antifluorite magnesium silicide, -1.5% biaxial strain in the (110) plane
functional: r2SCAN
atomic volume: 20.7 Å³/atom
measured: unstrained Mg2Si (Fm-3m): volume 21.22 Å³/atom (diffraction)

Ti₂AlC MAX phase
functional: SCAN
calculated E_g: 0.00 eV
measured: band gap 0 eV (MAX phase, a metal, no gap)